{"formula": "NbF5", "sg": "P4/n", "case": "at 3 GPa", "xc": "PET-OMAD-S+D3(BJ) (machine-learned potential)", "V/N [Å³/atom]": 12.2, "measured": "NbF5 (C2/m) at ambient pressure: volume 14.72 Å³/atom (diffraction)"}